DFT results

With RPBE, we obtain for Zr<sub>5</sub>Al<sub>3</sub>B [P6<sub>3</sub>/mcm] (compare: mixture) a V<sub>0</sub> (RPBE) of 19.34 Å³/atom and a RPBE formation energy of -0.479 eV per atom.
Calculations on Na<sub>6</sub>Si<sub>2</sub>O<sub>6</sub>(O<sub>2</sub>) [P1] (compare: mixture) with RPBE yield a V<sub>0</sub> (RPBE) of 13.79 Å³/atom and a RPBE formation energy of -1.852 eV per atom.
With RPBE, we obtain for NaPbF<sub>3</sub> [R3c] (compare: mixture) a V<sub>0</sub> (RPBE) of 18.73 Å³/atom and a RPBE formation energy of -2.441 eV per atom.
Calculations on K2Si4S9 [P1] (compare: mixture) with RPBE yield a V<sub>0</sub> (RPBE) of 28.24 Å³/atom and a RPBE formation energy of -0.764 eV per atom.
Calculations on CaFeF<sub>5</sub> [C2/c] (compare: mixture) with RPBE yield a V<sub>0</sub> (RPBE) of 15.75 Å³/atom, a RPBE formation energy of -2.866 eV per atom and a maximum local magnetic moment (RPBE) of 3.88 μB. As measured, CaFeF5 (P21/c) has a volume of 14.11 Å³/atom (diffraction).
Calculations on LiRhSiO4 [Imma] (compare: mixture) with RPBE yield a V<sub>0</sub> (RPBE) of 10.18 Å³/atom and a RPBE formation energy of -1.728 eV per atom.
Calculations on YPt2Si2 [P4/nmm] (compare: elements) with RPBE yield a V<sub>0</sub> (RPBE) of 17.73 Å³/atom and a RPBE formation energy of -1.070 eV per atom.
With RPBE, we obtain for LiScZrO4 [Pmc21] (compare: mixture) a V<sub>0</sub> (RPBE) of 12.45 Å³/atom and a RPBE formation energy of -2.996 eV per atom.
Calculations on Mg3TeSe2 [R3m] (compare: mixture) with RPBE yield a V<sub>0</sub> (RPBE) of 30.28 Å³/atom and a RPBE formation energy of -1.096 eV per atom.
Calculations on Na<sub>2</sub>ZnO<sub>2</sub> [Ibam] (compare: structure) with RPBE yield a V<sub>0</sub> (RPBE) of 14.42 Å³/atom and a RPBE formation energy of -1.242 eV per atom. In experiments on Na2ZnO2 (phase not stated), the formation enthalpy is -188 kcal/mol, or -1.63 eV/atom (298 K).
With RPBE, we obtain for La(OH)<sub>3</sub>·5H<sub>2</sub>O [Cm] (compare: mixture) a V<sub>0</sub> (RPBE) of 10.82 Å³/atom and a RPBE formation energy of -1.199 eV per atom.
Calculations on Mg(ClO<sub>4</sub>)<sub>2</sub> [I-4m2] (compare: mixture) with RPBE yield a V<sub>0</sub> (RPBE) of 13.97 Å³/atom and a RPBE formation energy of -0.163 eV per atom. Experimentally, Mg(ClO4)2 (P21/c) has a formation enthalpy of -588.3 kJ/mol (298 K). Experimentally, Mg(ClO4)2 (P21/c) has a volume of 12.82 Å³/atom (296 K, diffraction).
Calculations on KTaO<sub>3</sub> [Ima2] (compare: structure) with RPBE yield a V<sub>0</sub> (RPBE) of 16.44 Å³/atom and a RPBE formation energy of -2.477 eV per atom. Experimentally, KTaO3 (Pm-3m) has a volume of 12.69 Å³/atom (298 K, diffraction). Experimentally, KTaO3 (perovskite, Pm-3m) has a formation enthalpy of -1408 kJ/mol (powder, calorimetry).
Calculations on KBe<sub>4</sub>SbO<sub>7</sub> [P6<sub>3</sub>mc] (compare: mixture) with RPBE yield a V<sub>0</sub> (RPBE) of 9.46 Å³/atom and a RPBE formation energy of -2.113 eV per atom.
With RPBE, we obtain for MgZr<sub>2</sub>Ni<sub>2</sub> [P4/mbm] (compare: mixture) a V<sub>0</sub> (RPBE) of 17.80 Å³/atom and a RPBE formation energy of -0.383 eV per atom.
Calculations on Hf2W2SiH5 [P4/nmm] (compare: mixture) with RPBE yield a V<sub>0</sub> (RPBE) of 10.13 Å³/atom and a RPBE formation energy of -0.211 eV per atom.
Calculations on LaNiAl<sub>2</sub> [Cmcm] (compare: elements) with RPBE yield a V<sub>0</sub> (RPBE) of 20.51 Å³/atom and a RPBE formation energy of -0.578 eV per atom.
Calculations on GdO(OH) [Pmn2<sub>1</sub>] (compare: structure) with RPBE yield a V<sub>0</sub> (RPBE) of 12.04 Å³/atom, a RPBE formation energy of -2.394 eV per atom and a maximum local magnetic moment (RPBE) of 6.82 μB.
Calculations on Pb<sub>2</sub>Th<sub>3</sub>O<sub>8</sub> [I4/mmm] (compare: mixture) with RPBE yield a V<sub>0</sub> (RPBE) of 20.44 Å³/atom and a RPBE formation energy of -2.854 eV per atom.
With RPBE, we obtain for MgTa3H5 [Cm] (compare: mixture) a V<sub>0</sub> (RPBE) of 9.76 Å³/atom and a RPBE formation energy of -0.096 eV per atom.
With RPBE, we obtain for Li4Pt3O8 [R-3m] (compare: mixture) a V<sub>0</sub> (RPBE) of 11.29 Å³/atom and a RPBE formation energy of -1.025 eV per atom.
With RPBE, we obtain for KLi(ClO<sub>4</sub>)<sub>2</sub> [P-3] (compare: mixture) a V<sub>0</sub> (RPBE) of 16.71 Å³/atom and a RPBE formation energy of -0.452 eV per atom.
Calculations on YBeScO<sub>4</sub> [Pnma] (compare: mixture) with RPBE yield a V<sub>0</sub> (RPBE) of 12.14 Å³/atom and a RPBE formation energy of -3.143 eV per atom.
Calculations on Pd3PbBiS2 [R-3m] (compare: mixture) with RPBE yield a V<sub>0</sub> (RPBE) of 22.65 Å³/atom and a RPBE formation energy of -0.339 eV per atom.
With RPBE, we obtain for Cs2PdI2Br4 [I4/mmm] (compare: structure) a V<sub>0</sub> (RPBE) of 46.55 Å³/atom and a RPBE formation energy of -0.928 eV per atom. As measured, it has a volume of 36.38 Å³/atom (diffraction).
With RPBE, we obtain for Mg<sub>3</sub>Ti<sub>4</sub>Nb<sub>2</sub>N<sub>9</sub> [I4<sub>1</sub>/a] (compare: mixture) a V<sub>0</sub> (RPBE) of 10.19 Å³/atom and a RPBE formation energy of -1.143 eV per atom.
Calculations on Li<sub>2</sub>AuCl<sub>3</sub> [R-3m] (compare: mixture) with RPBE yield a V<sub>0</sub> (RPBE) of 22.55 Å³/atom and a RPBE formation energy of -1.256 eV per atom.
Calculations on ScRh3B [Pm-3m] (compare: mixture) with RPBE yield a V<sub>0</sub> (RPBE) of 14.25 Å³/atom and a RPBE formation energy of -0.755 eV per atom. Measurements on it find a volume of 13.56 Å³/atom (diffraction).
With RPBE, we obtain for Au<sub>4</sub>BrCl<sub>3</sub> [Pmm2] (compare: mixture) a V<sub>0</sub> (RPBE) of 55.52 Å³/atom and a RPBE formation energy of -0.289 eV per atom.
Calculations on V<sub>2</sub>Ni<sub>3</sub>Si [R-3m] (compare: mixture) with RPBE yield a V<sub>0</sub> (RPBE) of 12.23 Å³/atom, a RPBE formation energy of -0.363 eV per atom and a maximum local magnetic moment (RPBE) of 1.23 μB.
Calculations on rocksalt-derived Mg<sub>2</sub>NbN<sub>3</sub> [C2/m] (compare: structure) with RPBE yield a V<sub>0</sub> (RPBE) of 10.81 Å³/atom and a RPBE formation energy of -0.833 eV per atom.
With RPBE, we obtain for ZrTa2ReOs2 [P4/mmm] (compare: mixture) a V<sub>0</sub> (RPBE) of 16.97 Å³/atom and a RPBE formation energy of -0.405 eV per atom.